Calculated properties

With PBEsol, we obtain for Cd4SeTe3 in P-4m2 (on the lattice of Hg4SeTe3) a calculated bandgap of 0.5 eV.
With rSCAN, we obtain for delafossite CuAlO2 in R-3m, No. 166 ((0001) in-plane biaxial strain of -1%) a calculated bandgap of 2.3 eV.
When ScS (Fm-3m) at ambient pressure is measured, the band gap is 0 eV (a metal, no gap). Calculations on rock-salt ScS in Fm-3m (at 5 GPa) with TPSS yield a calculated bandgap of 0.0 eV.
Calculations on trigonal Al3PAs2 in P3m1, No. 156 with vdW-DF-C09 yield a calculated bandgap of 1.4 eV.
Measurements on Ga2O3 (C2/m) find a band gap of 4.6 eV (β). Calculations on β-Ga2O3 in C2/m, No. 12 with HSE06@PBE yield a calculated bandgap of 4.0 eV.
As measured, BP (F-43m) has a band gap of 2.1 eV. With PBE, we obtain for wurtzite BP in P63mc a calculated bandgap of 1.0 eV.
In the lab, unstrained Si (4-layer polytype, P63/mmc) shows a band gap of 1.2 eV (optical transmission). With PBE, we obtain for hexagonal diamond Si in P63/mmc (+1.5% uniaxial strain along [11-20], other dimensions held) a calculated bandgap of 0.3 eV.
Calculations on tetragonal LiBSiO4 in I-4, No. 82 (pressure: 15 GPa) with HSEsol yield a calculated bandgap of 9.2 eV.
Calculations on tetragonal LiMg in P4/mmm, No. 123 (1/1 SL) with LDA (VWN) yield a calculated bandgap of 0.0 eV.
Experiment gives unstrained ZnSe (phase not stated) a band gap of 2.82 eV (direct (Γ), extrapolated to 0 K). Calculations on cubic ZnSe in F-43m, No. 216 (at the lattice parameters of ZnS) with GW (G₀W₀@PBE) yield a calculated bandgap of 3.1 eV.
Experimentally, unstrained GaAs (F-43m) has a band gap of 1.42 eV (300 K). With HSE06@PBE, we obtain for zinc blende GaAs (+1.5% [110]/[001] shear strain) a calculated bandgap of 1.1 eV.
Calculations on MoSi2-type Ti2Pd ((001) in-plane biaxial strain of +0.75%) with vdW-DF-cx yield a calculated bandgap of 0.0 eV.
With PBE, we obtain for RePt in Pmma a calculated bandgap of 0.0 eV.
Calculations on layered LiNbO2 ((0001) in-plane biaxial strain of -1.5%) with GW (G₀W₀@PBE) yield a calculated bandgap of 2.5 eV.
As measured, MgO (Fm-3m) has a band gap of 7.77 eV (reflectance). With B3LYP, we obtain for cubic MgO in Fm-3m, No. 225 a calculated bandgap of 6.9 eV.
With LAK, we obtain for CuAu-ordered GaAlN2 a calculated bandgap of 3.6 eV.
Calculations on trigonal Ru2IrNi in P3m1, No. 156 with r2SCAN yield a calculated bandgap of 0.0 eV.
Calculations on cubic Na3OCl in Pm-3m, No. 221 (+1.5% equibiaxial strain in (001), other strain components zero) with HSE06@PBE yield a calculated bandgap of 3.6 eV.
As measured, unstrained GeTe (distorted rock salt, R3m) has a band gap of 0.6 eV. With PBE0@PBE, we obtain for rhombohedral GeTe (+1.5% equibiaxial strain in (0001), other strain components zero) a calculated bandgap of 1.4 eV.
Calculations on cubic BaZn in Pm-3m, No. 221 (at the lattice parameters of BaHg) with rSCAN yield a calculated bandgap of 0.0 eV.
With GW (G₀W₀@PBE), we obtain for rock salt MgS (+1.5% [110]/[001] shear strain) a calculated bandgap of 4.1 eV.
With GW (G₀W₀@PBE), we obtain for trigonal Al2PAs in P3m1, No. 156 a calculated bandgap of 2.4 eV.
With LDA, we obtain for RuIr in P-6m2 (on the lattice of LiIr) a calculated bandgap of 0.0 eV.
Calculations on hexagonal SrAgP in P6_3/mmc, No. 194 with WC+SOC yield a calculated bandgap of 0.2 eV.